PET-OMAD-S (machine-learned potential) predicts that NaAgCu2Zr2S6 [C2/m] (2 + 2 superlattice) has a heat of formation of -1.1 eV per atom.
DFT-HSE06 gives Ba2Mg4Au2ZnCd [P4mm] (1 + 1 superlattice) a heat of formation of -0.4 eV per atom.
DFT-r2SCAN gives Zr8Cu2AsP [P4/m] (2 + 2 superlattice) a heat of formation of -0.6 eV per atom.
DFT-HSE06 predicts that SrCaAg2AsP [P-3m1] (2 + 2 superlattice) has a heat of formation of -0.8 eV per atom.
SevenNet-l3i5 (machine-learned potential) predicts that TaNb3Ni4 [I4mm] has a heat of formation of -0.2 eV per atom.
PET-OMAD-S (machine-learned potential) predicts that Sc2HfZrN4 [P4/mmm] (1 + 1 superlattice) has a heat of formation of -2.1 eV per atom.
DFT-PBEsol gives ScAlTe2 [P-6m2] (2 + 2 superlattice) a heat of formation of -0.7 eV per atom.
optB86b-vdW gives ThSi2-type uranium disilicide (remark: doubtful: it includes the strain energy of another functional's geometry) a heat of formation of -0.3 eV per atom. Measurements on it find a formation enthalpy of -131 kJ/mol, or -0.451 eV/atom (direct-reaction calorimetry).
MACE-MPA-0 (machine-learned potential) gives LiScS2 [P3m1] a heat of formation of -1.8 eV per atom.
DFT-HSE06 gives MnAlB [C2/m] a heat of formation of 0.3 eV per atom.
MACE-MPA-0 (machine-learned potential) gives ScInO3 [R3c] a heat of formation of -2.7 eV per atom.
MACE-MPA-0 (machine-learned potential) predicts that Cu3Ni3Li2 [R-3m] (1 + 1 superlattice) has a heat of formation of 0.0 eV per atom.
DFT-r2SCAN gives Mg2SnGeO6 [C2/m] (1 + 1 superlattice) a heat of formation of -2.2 eV per atom.
SevenNet-0 (machine-learned potential) predicts that Sc2Rh4Ni2BC [P4/mmm] (1 + 1 superlattice) has a heat of formation of -0.6 eV per atom.
DFT-r2SCAN predicts that NbIr3 [P63/mmc] has a heat of formation of -0.7 eV per atom.
DFT-r2SCAN gives Cu2AlB2 [Cmmm] a heat of formation of 0.2 eV per atom.